Simulation summary

Crystal & Symmetry & Case & Method & Volume [Å³/atom] & lab value \\
\hline
inverse perovskite SnSr3O & - & (001) in-plane biaxial strain of -3% & PBEsol & 25.4 & - \\
Sn3Pd & Cmce & (001) in-plane biaxial strain of +1% & SevenNet-0 (machine-learned potential) & 24.0 & unstrained Sn3Pd (Cmce): volume 22.45 Å³/atom (diffraction) \\
AlWMo4 & C2/m & (001) in-plane biaxial strain of -1% & r2SCAN & 15.3 & - \\
Ni9CrSc2 & P4/mmm & +1.5% [001] uniaxial strain & PBEsol & 11.7 & - \\
H8NC3Cl & P21/c & +2.4% [010] uniaxial strain & MACE-MPA-0 (machine-learned potential) & 10.6 & unstrained H8NC3Cl (P21/c): volume 9.42 Å³/atom (296 K, diffraction) \\
GaNiPdHf & F-43m & - & PBEsol & 14.8 & - \\
Pd6Pt2Fe & C2/m & - & r2SCAN & 14.8 & - \\
Cu2KRbC4 & P-4m2 & P = 6 GPa & rSCAN & 18.5 & - \\